C2H7CuNO6P2 (P21/c): theory against experiment

Volume: calculated: r²SCAN+rVV10 9.21 Å³/atom | experiment: 9.50 Å³/atom (diffraction)